{"compound": "monoclinic C2Sr", "method": "HSE06", "volume [Å³ per atom]": 19.3, "expt.": "volume = 19.25 Å³/atom (diffraction)"}
{"compound": "Hf2Ru6Sc3Zr", "space_group": "Immm", "method": "vdW-DF2", "density of states within about 0.4 eV of the Fermi level [states/eV per atom]": 0.564, "energy of mixing from ScZrRu2 and ScHfRu2 in the Fm-3m structure [meV/atom]": 0.099}
{"compound": "HfTaCu", "space_group": "I4mm", "method": "PBEsol", "formation energy [eV per atom]": 0.05}
{"compound": "Cd2Mg3O6Zn", "space_group": "Amm2", "method": "rVV10", "density [g/cm³]": 4.905, "mean distance to the nearest neighbour [Å]": 2.051, "lattice constant a [Å]": 4.532, "lattice constant b [Å]": 3.571, "lattice constant c [Å]": 19.21, "mean distance from the Cd site to its 4 nearest neighbours [Å]": 2.276}
{"compound": "Be2P2Sr", "space_group": "P-3m1", "method": "PBEsol", "elastic constant C13 [GPa]": 37.99, "elastic constant C33 [GPa]": 180.6, "elastic constant C44 [GPa]": 44.28, "Poisson's ratio (Hill average)": 0.224, "longitudinal speed of sound in a polycrystal [km/s]": 6.811, "transverse speed of sound in a polycrystal [km/s]": 4.062}
{"compound": "Ca4BiSeSI", "space_group": "I-4m2", "method": "PBEsol", "remark": "doubtful: the cell and its end members may not have kept one structure", "energy of mixing from Ca4BiSe2I and Ca4BiS2I in the I4/mmm structure [meV/atom]": -1.826}
{"compound": "Ba4Hg", "space_group": "I4/m", "method": "HSE06", "density of states within about 0.2 eV of the Fermi level [states/eV per atom]": 1.008, "shear modulus (Hill average) [GPa]": 6.28, "Young's modulus (Hill average) [GPa]": 15.93, "elastic constant C11 [GPa]": 15.81, "elastic constant C12 [GPa]": 10.83, "elastic constant C13 [GPa]": 5.72}
{"compound": "La2Se3", "space_group": "Pnma", "method": "HSE06", "computed band gap [eV]": 1.32, "expt.": "La2Se3 (I-43d): band gap = 2.3 eV"}